Experiment gives BaAg2SnS4 (I222) a volume of 24.78 Å³/atom (diffraction). orthorhombic BaAg₂SnS₄ (I222) was studied in revPBE, where its volume equals 27.5 Å³ per atom.
When FeTe (P63/mmc) is measured, the volume is 17.67 Å³/atom (diffraction). Within r²SCAN+rVV10, tetragonal FeTe (P4/nmm) is found to have a volume of 25.1 Å³ per atom.
When Co2Si (Pnma) is measured, the volume is 10.89 Å³/atom (diffraction). Within r²SCAN0, orthorhombic Co₂Si (Pnma) is found to have a volume of 11.2 Å³ per atom.
As measured, TaNi3 (Pmmn) has a volume of 12.34 Å³/atom (diffraction). Within PBE+D3, TaNi3 (P21/m) is found to have a volume of 12.0 Å³ per atom.
cubic Laves phase YbAl₂ was studied in LDA, where its volume equals 19.0 Å³ per atom.
As measured, NbNi3 (Pmmn) has a volume of 12.44 Å³/atom (diffraction). D0a NbNi₃ was studied in r2SCAN, where its volume equals 12.0 Å³ per atom.
In experiments on Co2MnSi (Fm-3m), the volume is 11.09 Å³/atom (diffraction). Within AM05, Heusler Co₂MnSi (Fm-3m) is found to have a volume of 10.7 Å³ per atom.
Measurements on GeI2 (P-6m2) find a volume of 32.94 Å³/atom (diffraction). CdI2-type GeI2 (P-3m1) was studied in OFR2, where its volume equals 35.1 Å³ per atom.
When La5Si3 (I4/mcm) is measured, the volume is 28.05 Å³/atom (diffraction). tetragonal La₅Si₃ (I4/mcm) was studied in B3LYP, where its volume equals 29.4 Å³ per atom.
In the lab, ZrCl4 (P2/c) shows a volume of 27.82 Å³/atom (diffraction). monoclinic ZrCl₄ (P2/c) was studied in PBEsol, where its volume equals 30.5 Å³ per atom.
In experiments on Na2Ti3O7 (P21/m), the volume is 12.16 Å³/atom (diffraction). Within vdW-DF2, Na2Ti3O7 (P21/m) is found to have a volume of 12.8 Å³ per atom.
Within PET-MAD (a learned potential that was trained on r²SCAN), at its own relaxed structure and not DFT's, B2 RhAl is found to have a volume of 13.2 Å³ per atom.
1T-HfTe₂ (P-3m1) was studied in optB88-vdW, where its volume equals 30.9 Å³ per atom.
Experimentally, MgGa2S4 (C2/c) has a volume of 20.81 Å³/atom (diffraction). monoclinic MgGa₂S₄ (C2/c) was studied in PBEsol, where its volume equals 20.7 Å³ per atom.
In the lab, MgCr2O4 (Fd-3m) shows a volume of 10.33 Å³/atom (diffraction). Within revTPSS, CaTi2O4-type MgCr₂O₄ is found to have a volume of 9.3 Å³ per atom.
Experimentally, Ag2MoI4O14 (C2/c) has a volume of 14.80 Å³/atom (293 K, diffraction). monoclinic Ag₂MoI₄O₁₄ (C2/c) was studied in PBE0, where its volume equals 15.4 Å³ per atom.